First-principles data

Formula & Symmetry & System & Functional & Theoretical largest energy gap near the Fermi level [eV] & Theoretical energy gap between occupied and unoccupied states [eV] & experimental value \\
\hline
BaSrGeSe$_4$ & P2$_1$/m & - & vdW-DF-C09 & 1.677 & 1.677 & - \\
ordered Cd$_{0.25}$Zn$_{0.75}$O & Pmn2$_1$ & Mg replacing Cd, 1 out of 4 & HSEsol & 2.181 & 2.181 & Cd0.25Zn0.75O (alloy, P63mc): band gap = 2.46 eV (film, near-band-edge luminescence) \\
arsenic pentaselenide & Fdd2 & - & r2SCANh & 2.680 & 2.680 & - \\
magnesium aluminum selenide Mg$_3$Al$_2$Se$_6$ & R3 & - & HSE06 hybrid DFT & 3.142 & 3.142 & - \\